{"compound": "InAlN2", "space_group": "P4/mmm", "method": "PET-MAD-S 1.6 (machine-learned potential)", "single-crystal elastic constant C44 [GPa]": 197.6}
{"compound": "Na3Bi2", "space_group": "C2/c", "method": "PET-OMAD-S (machine-learned potential)", "formation energy per atom [eV atom⁻¹]": -0.30}
{"compound": "InCuGa2O4", "space_group": "P-6m2", "system": "strained +3.38% in shear between [0001] and [11-20]", "method": "PBE+U", "calculated electronic band gap [eV]": 0.00}
{"compound": "Si3C2Ge", "space_group": "P6_3mc", "method": "PET-OMat-S (machine-learned potential)", "bulk modulus B0 [GPa]": 137}
{"compound": "B2 ruthenium monosilicide", "system": "-3% strain applied along the [001] axis", "method": "PBEsol", "calculated electronic band gap [eV]": 0.00, "measured": "unstrained RuSi (P213): band gap = 0.26 eV (electrical transport)"}
{"compound": "PdCoGe2", "space_group": "Pmm2", "method": "PBEsol", "magnetic moment per atom [μB per atom]": 0.06}
{"compound": "polar orthorhombic hafnium oxide", "space_group": "Pca2_1", "method": "PBEsol", "a [Å]": 5.231, "cell parameter along the b axis [Å]": 5.026, "c-axis lattice parameter [Å]": 5.046, "density [g/cm³]": 10.54, "avg. NN distance rNN [Å]": 2.068, "shortest O–neighbor distance in the first coordination shell [Å]": 2.040, "measured": "HfO2 (tetragonal, P42/nmc): density = 10 g/cm³"}
{"compound": "HfTi3C2N2", "space_group": "Pmm2", "system": "+3% uniaxial strain along [010], other dimensions held", "method": "PBEsol", "avg. NN distance rNN [Å]": 2.153, "shortest C–neighbor distance in the first coordination shell [Å]": 2.121, "d_max from C to its first coordination shell [Å]": 2.224}